LDA run on GeSi3C3Sn in No. 6 finished: volume = 13.6 Å³/atom
PBE run on WTiO4 (tungsten titanium oxide) in No. 65 finished: volume = 11.1 Å³/atom
GFN1-xTB (tight binding) run on MoSSe in No. 156, -0.5% biaxial strain parallel to (0001) (remark: doubtful: it relaxed to a cell whose proportions differ from the given one's by over 8%) finished: volume = 18.8 Å³/atom
LDA run on cubic perovskite BaTiO3, +1% biaxial strain parallel to (001) finished: volume = 12.5 Å³/atom; vs experiment: unstrained BaTiO3 (Pm-3m): volume 12.86 Å³/atom (diffraction)
PBEsol run on ZrSiC2 in Cm finished: volume = 13.1 Å³/atom
vdW-DF-C09 run on RuCuAl2 intermetallic in No. 67, +2.4% strain applied along the [100] axis finished: volume = 13.5 Å³/atom
PET-MAD-S 1.6 (machine-learned potential) run on ordered InAs0.5P0.5 in No. 156 finished: volume = 27.0 Å³/atom
PET-OMAD-S (machine-learned potential) run on ordered Sn1.5Ge0.5C in No. 119 finished: volume = 19.5 Å³/atom
PBE run on WMoIrPt intermetallic in No. 25 finished: volume = 15.2 Å³/atom
RPBE run on AgTl intermetallic in No. 123 finished: volume = 25.3 Å³/atom
PBEsol run on AsO2 in P42/mnm finished: volume = 11.0 Å³/atom; vs experiment: AsO2 (Pnma): volume 13.63 Å³/atom (diffraction)
LDA run on NiMnV2O7 (nickel manganese vanadium oxide) in No. 5 finished: volume = 11.2 Å³/atom
r²SCAN run on Rh2Sb (rhodium antimonide) in No. 225 finished: volume = 18.0 Å³/atom; vs experiment: Rh2Sb (Pnma): volume 15.89 Å³/atom (diffraction)
PBEsol run on Ni4Au3Ag2Sn3 in P-3m1 finished: volume = 15.6 Å³/atom
r²SCAN run on spinel Zn2SiO4 finished: volume = 9.6 Å³/atom; vs experiment: Zn2SiO4 (R-3): volume 12.46 Å³/atom (diffraction)
r²SCAN run on Cr2Tl intermetallic in No. 139, +3% biaxial strain parallel to (001) finished: volume = 15.3 Å³/atom
r²SCAN run on ordered HfSn0.5Ge0.5O4 in No. 71 finished: volume = 11.6 Å³/atom
PBEsol run on K3B2Ta2NbO12 in No. 38 finished: volume = 13.1 Å³/atom
GFN1-xTB (tight binding) run on ordered Ge0.375Si0.625 in No. 160 finished: volume = 22.8 Å³/atom
SevenNet-0 (machine-learned potential) run on Ba3ZrTi2Se9 (barium zirconium titanium selenide) in No. 99, -2.4% biaxial strain parallel to (100) finished: volume = 27.4 Å³/atom
PET-OMat-S (machine-learned potential) run on CuAl2SiO6 in No. 187, external pressure of 3 GPa finished: volume = 10.2 Å³/atom
LDA run on glaserite-type K1.5Na0.5CrO4, -2% strain applied along the [0001] axis finished: volume = 14.3 Å³/atom; vs experiment: unstrained K1.5Na0.5CrO4 (P-3m1): volume 15.97 Å³/atom (diffraction)
PET-OMat-S (machine-learned potential) run on AgCuAl3 intermetallic in No. 156 finished: volume = 16.5 Å³/atom
PBE+D3 run on In2Al3AsSb4 in Imm2 finished: volume = 30.7 Å³/atom
r2SCAN+rVV10+SOC run on t-Te, external pressure of 2 GPa finished: volume = 32.0 Å³/atom; vs experiment: Te (P3121) at ambient pressure: volume 33.94 Å³/atom (diffraction)
PBE run on ZnTe (zinc telluride), -1.2% biaxial strain parallel to (001) finished: volume = 29.2 Å³/atom; vs experiment: unstrained ZnTe (F-43m): volume 28.22 Å³/atom (diffraction)
PET-OMat-S (machine-learned potential) run on AuMnAs (gold manganese arsenide) in No. 129 (remark: not the ground state) finished: volume = 18.1 Å³/atom
GFN1-xTB (tight binding) run on ordered Ge0.25Si0.75 in No. 160, external pressure of 3 GPa finished: volume = 21.8 Å³/atom
PET-OMat-S (machine-learned potential) run on Pt3Ni3GeSi2 in No. 119 finished: volume = 14.7 Å³/atom
PBE run on Co3RhAl4 intermetallic in No. 229, -0.75% biaxial strain parallel to (110) finished: volume = 12.0 Å³/atom
CHGNet 0.3.0 (machine-learned potential) run on CoNiGe2 (cobalt nickel germanide) in No. 26, -2% biaxial strain parallel to (100) finished: volume = 13.3 Å³/atom
MACE-MPA-0+D3(BJ) (machine-learned potential) run on In3Al3AsSb5 in No. 25, -1% biaxial strain parallel to (001) finished: volume = 30.3 Å³/atom